Calculated properties

Ga$_3$AlAs$_4$ (space group Cm) by GLLB-SC → computed band-gap energy 1.33 eV; vs expt.: Ga0.75Al0.25As (alloy, F-43m): band gap 1.81 eV (film, 300 K, direct, reflectivity)
GaAlO$_3$ (space group R3c) by GLLB-SC → computed band-gap energy 6.45 eV; vs expt.: GaAlO3 (alloy, R-3c): band gap 6.45 eV (film, XPS energy-loss onset)
Al2GaP2As (space group P3m1), +2% uniaxial strain along [11-20] by HSE06@PBE → computed band-gap energy 1.75 eV
LaCuOSe (space group P4/nmm) by PBEsol0 → computed band-gap energy 3.36 eV; vs expt.: band gap 2.8 eV (ZrCuSiAs type)
Fe$_3$Co$_2$ (space group I4/mmm), +2.25% equibiaxial strain in (001) by PBEsol → computed band-gap energy 0.00 eV
Mo$_2$SeTe$_3$ (space group P$\bar{6}$m2), -2% equibiaxial strain in (0001) by LDA → computed band-gap energy 0.27 eV
K$_4$GaTaCl$_{12}$ (space group R$\bar{3}$m) by PBE → computed band-gap energy 1.33 eV
GeSiO$_4$ (space group Cmmm), +3% equibiaxial strain in (001) by PBE0@PBE → computed band-gap energy 5.44 eV